First-principles data

## SrHg<sub>2</sub>SnO<sub>5</sub> in P3m1
MS2 results
remark: doubtful
N(E) within ~0.2 eV of E<sub>F</sub>: 0.071 states/eV per atom

## FePdAgIn in F-43m, pressure: 8 GPa
AM05 results
net magnetic moment μ: 0.77 μ_B/atom

## calcite-type scandium borate, sheared by +2.4% between the [0001] and [1-100] axes
vdW-DF-cx results
E<sub>strain</sub>: 1.445 meV per atom
τ<sub>shear</sub>: 1.896 GPa

## mercurous chloride in I4/mmm, (100) plane strained biaxially by +1%
r2SCAN+D3(BJ) results
E<sub>strain</sub>: 0.571 meV per atom
mean in-plane stress σ<sub>∥</sub> (positive = tensile): 0.355 GPa

## cadmium gallate spinel, +1% biaxial strain parallel to (001), zero out-of-plane strain
HSE06@PBE results
theoretical lowest direct bandgap: 3.190 eV
measured: unstrained CdGa2O4 (Fd-3m): band gap = 3.5 eV (powder, diffuse reflectance)

## In₆TeSSe₄ in Cm
SevenNet-l3i5+D3(BJ) (machine-learned potential) results
remark: without LO-TO splitting
highest-frequency Γ mode without LO–TO splitting: 243 1/cm

## LaAlO3 in I4/mcm, +3% biaxial strain in the (001) plane, other dimensions held
revTPSS results
theoretical band gap E<sub>g</sub>: 3.66 eV
measured: unstrained LaAlO3 (R-3c): band gap = 5.6 eV (single crystal, optical measurement)

## MgCdZn<sub>4</sub>O<sub>6</sub> in P3m1, uniaxial strain ∥ [1-100]: +1.5%
MACE-MPA-0 (machine-learned potential) results
E<sub>strain</sub>: 0.906 meV per atom
uniaxial tensile stress (negative in compression): 1.495 GPa

## ordered Ge<sub>0.25</sub>Si<sub>0.75</sub> in Pmc2<sub>1</sub>, sheared by +2.25% between the [001] and [100] axes
Tersoff (force field) results
remark: without LO-TO splitting
highest-frequency Γ mode without LO–TO splitting: 524 1/cm
measured: Ge0.25Si0.75 (diamond-type random alloy, Fd-3m): highest zone-centre phonon = 502 cm⁻¹ (film, 300 K, Raman scattering)

## Si2CGe in P3m1
optB88-vdW results
remark: doubtful: it includes the strain energy of another functional's geometry
heat of formation: 0.35 eV per atom

## HfZr3S2Se6 in Pm, -1.5% uniaxial strain along [010]
PBE+D3(BJ) results
longest Hf bond length in the first coordination shell: 2.674 Å
average strain perpendicular to the loading direction: 0.242 %

## ZrTi<sub>3</sub>CrN<sub>5</sub> in I4mm
AM05 results
net magnetic moment μ: 0.24 μ_B/atom